- ordered Ge$_{1.5}$Si$_{1.5}$N$_{4}$ (space group No. 174), neutral V$_\text{N}$ (next to 2 Ge and 1 Si), cell size N$_{atoms}$ = 28: DFT (r2SCAN) calculated largest energy gap near the Fermi level 1.074 eV, calculated gap between the highest occupied and lowest unoccupied levels 0.000 eV
- Ga$_{2}$CS (space group No. 160), Se$_\text{S}$, substitution level 1/7: PBE+D3(BJ) calculated largest energy gap near the Fermi level 0.909 eV, calculated gap between the highest occupied and lowest unoccupied levels 0.909 eV
- Bi$_{5}$SbSeTe$_{8}$, neutral Se$_\text{Te}$ (site 3 of 8) in a sheet, cell size N$_{atoms}$ = 30: HSEsol calculated largest energy gap near the Fermi level 1.218 eV, calculated gap between the highest occupied and lowest unoccupied levels 1.218 eV
- Mg$_{3}$ZnSn$_{2}$O$_{8}$ (space group No. 166), Ge$_\text{Sn}$, substitution level 1/4: DFT-LDA calculated largest energy gap near the Fermi level 1.428 eV, calculated gap between the highest occupied and lowest unoccupied levels 1.428 eV
- CdHgSSe (space group No. 160), Te$_\text{Se}$, substitution level 1/7: HSE03 calculated largest energy gap near the Fermi level 0.530 eV, calculated gap between the highest occupied and lowest unoccupied levels 0.530 eV
- YSc$_{4}$InN$_{6}$ (space group No. 12): DFT (r2SCAN) calculated largest energy gap near the Fermi level 1.197 eV, calculated gap between the highest occupied and lowest unoccupied levels 1.197 eV
- NbReS4, Ta substituting for Nb in a sheet, 16.7% Ta: HSE06@PBE calculated largest energy gap near the Fermi level 1.969 eV, calculated gap between the highest occupied and lowest unoccupied levels 1.969 eV
- TiSiC$_{2}$ (space group No. 156): HSE06+D3(BJ) calculated largest energy gap near the Fermi level 1.868 eV, calculated gap between the highest occupied and lowest unoccupied levels 1.868 eV
- Y2Zr2O7 (space group Fd-3m): B3LYP calculated largest energy gap near the Fermi level 4.814 eV, calculated gap between the highest occupied and lowest unoccupied levels 4.814 eV
- BiSbTe$_{3}$, neutral V$_\text{Te}$ (next to 3 Bi and 3 Sb) in a sheet, cell size N$_{atoms}$ = 35: hybrid DFT (HSE06) calculated largest energy gap near the Fermi level 0.887 eV, calculated gap between the highest occupied and lowest unoccupied levels 0.887 eV
- Mg$_{2}$Cd$_{2}$Se$_{3}$Te (space group No. 156), neutral V$_\text{Mg}$ (next to 4 Se), cell size N$_{atoms}$ = 32: r²SCAN+D4 (remark: doubtful: the moment doesn't fit the electron count, so bands are partly filled on this k-mesh) calculated largest energy gap near the Fermi level 1.488 eV, calculated gap between the highest occupied and lowest unoccupied levels 0.000 eV
- PtSe$_{2}$, freestanding sheet: DFT (PBEsol) calculated largest energy gap near the Fermi level 1.407 eV, calculated gap between the highest occupied and lowest unoccupied levels 1.407 eV
- Ta$_{2}$O$_{5}$ (space group No. 55): DFT (PBEsol) calculated largest energy gap near the Fermi level 2.940 eV, calculated gap between the highest occupied and lowest unoccupied levels 2.940 eV; vs lab value: Ta2O5 (phase not stated): band gap 3.9 eV
- ZrSiO$_{4}$ (space group No. 141), neutral V$_\text{Zr}$, cell size N$_{atoms}$ = 36: DFT (PBEsol) (remark: doubtful) calculated largest energy gap near the Fermi level 3.836 eV; vs lab value: undoped ZrSiO4 (I41/amd): band gap 7.1 eV (estimate from synchrotron-excited luminescence spectra)
- SiC (space group No. 119), at a (001) biaxial strain of +1%: DFT (PBE) calculated largest energy gap near the Fermi level 1.209 eV, calculated gap between the highest occupied and lowest unoccupied levels 1.209 eV; vs lab value: unstrained SiC (6H, P63mc): band gap 3.0 eV (indirect)
- Au$_{3}$NbSe$_{3}$S (space group No. 160): DFT (PBE) calculated largest energy gap near the Fermi level 0.410 eV, calculated gap between the highest occupied and lowest unoccupied levels 0.410 eV